Simulation summary

rev-vdW-DF2+U predicts that cubic Y2CoTiO6 (yttrium cobalt titanium oxide) [Fm-3m, #225] has a D(EF) of 0.259 states/eV per atom, a degree of spin polarisation around EF of 78.57 % and a maximum spin magnetic moment on a single atom of 0.719 μ_B.
PBEsol predicts that orthorhombic MnFe2Co4Ni5 intermetallic [Pmmm, #47] has a cell parameter a of 3.494 Å, a lattice parameter b of 3.496 Å, a length of lattice vector c of 10.38 Å, a density of 9.117 g/cm³, an average nearest-neighbor distance of 2.450 Å and a shortest Ni nearest-neighbour distance of 2.444 Å.
HSEsol predicts that orthorhombic Nb3VO8 (niobium vanadium oxide) [Cmmm, #65] has a maximum spin magnetic moment on a single atom of 2.320 μ_B.
r2SCAN gives hexagonal NdPt5 intermetallic [P6/mmm, #191] (remark: doubtful: the cell isn't fully relaxed) a cell volume per atom of 18.2 A^3/atom. As measured, it has a volume of 18.12 Å³/atom (diffraction).
r2SCAN predicts that rhombohedral InGa2AlO6 (indium gallium aluminum oxide) [R3, #146] (uniaxial ε_[0001] = +3%, ε⊥ = 0) has a hole effective mass (harmonic mean over directions) of 1.579 mₑ.
PBEsol predicts that monoclinic LaLuTa2O8 (lanthanum lutetium tantalum oxide) [P2, #3] (in the unit cell of YLuTa2O8) has an average electron effective mass of 1.71 mₑ.
r2SCAN predicts that monoclinic In6PAs5 [Pm, #6] (under +4.5% shear between [001] and [100]) has an average nearest-neighbor distance of 2.614 Å, a shortest As nearest-neighbour distance of 2.630 Å and a maximum first-shell As–neighbour separation r_max of 2.670 Å.
SevenNet-l3i5 (machine-learned potential) predicts that rhombohedral AgInAsI [R3m, #160] (remark: without LO-TO splitting) has a highest optical phonon frequency at Γ of 205 cm⁻¹.
r2SCAN gives tetragonal Ba2BiTaO6 (barium bismuth tantalum oxide) [P4/mmm, #123] a cell volume per atom of 15.9 A^3/atom.
PBEsol gives LN-type ZnTiO3 a formation energy from the elements of -2.45 eV atom⁻¹. Measurements on ZnTiO3 (R-3) find a formation enthalpy of -309.1 kcal/mol (298 K).
PBE gives Ba2HfPbO6 [P4/mmm] a cell parameter a of 4.272 Å, a length of lattice vector c of 8.527 Å, a density of 8.070 g/cm³, an average nearest-neighbor distance of 2.289 Å, a shortest Hf nearest-neighbour distance of 2.069 Å and a maximum first-shell Hf–neighbour separation r_max of 2.136 Å.
r2SCAN predicts that rhombohedral Li2AgGe (lithium silver germanide) [R-3m, #166] has a near-Fermi-level density of states (DOS, window half-width ≈ 0.4 eV) of 0.161 states/eV per atom.
PBEsol predicts that rhombohedral GaAlO3 (gallium aluminum oxide) [R3, #146] (+3% biaxial strain parallel to (0001)) has a hole effective mass (harmonic mean over directions) of 1.542 mₑ, a strain energy per atom of 24.64 meV per atom and a mean in-plane stress σ∥ (positive = tensile) of 13.40 GPa.
PBEsol gives orthorhombic W2MoSi6 (tungsten molybdenum silicide) [C222, #21] (-2% biaxial strain parallel to (001)) a lowest optical phonon frequency at Γ (imaginary shown as negative) of 156.4 cm⁻¹.
PBE gives Pb3C2Ge [P3m1] (+3% uniaxial strain along [0001]) a cell volume per atom of 24.2 A^3/atom.
optB88-vdW gives AlIn3P4 [P-43m] (+2% uniaxial strain along [110]) a hole effective mass (harmonic mean over directions) of 0.218 mₑ.
GFN1-xTB (tight binding) predicts that trigonal GeSi4C4Sn [P3m1, #156] (+1.5% biaxial strain parallel to (0001)) has a cell volume per atom of 13.9 A^3/atom.
PET-MAD-S 1.6 (machine-learned potential) predicts that monoclinic SnPbSi2P2As2 [Cm, #8] (remark: doubtful: it relaxed to a cell whose proportions differ from the given one's by over 8%) has a lowest optical phonon frequency at Γ (imaginary shown as negative) of 24.39 cm⁻¹.
TPSS predicts that rhombohedral Ca2N (calcium nitride) [R-3m, #166] (remark: doubtful: it includes the strain energy of another functional's geometry) has a formation energy from the elements of -0.81 eV atom⁻¹.
PBEsol gives cubic Li2AuGe (lithium gold germanide) [F-43m, #216] (in the unit cell of Li2AuSn) a near-Fermi-level density of states (DOS, window half-width ≈ 0.2 eV) of 0.285 states/eV per atom and a mean Fermi speed of 8.938 10⁵ m/s.
PBE predicts that tetragonal KInTe2 (potassium indium telluride) [I4/mcm, #140] has an average electron effective mass of 0.30 mₑ.
LDA gives tetragonal MgSnS2 (magnesium tin sulfide) [P4mm, #99] (remark: doubtful) a lowest optical phonon frequency at Γ (imaginary shown as negative) of 72.89 cm⁻¹.
PBEsol predicts that trigonal Ga5AlN6 (gallium aluminum nitride) [P3m1, #156] has a computed min. direct gap of 1.925 eV.
PBE+U gives orthorhombic Mn2CrAs2O9 [Iba2, #45] a formation energy from the elements of -1.83 eV atom⁻¹.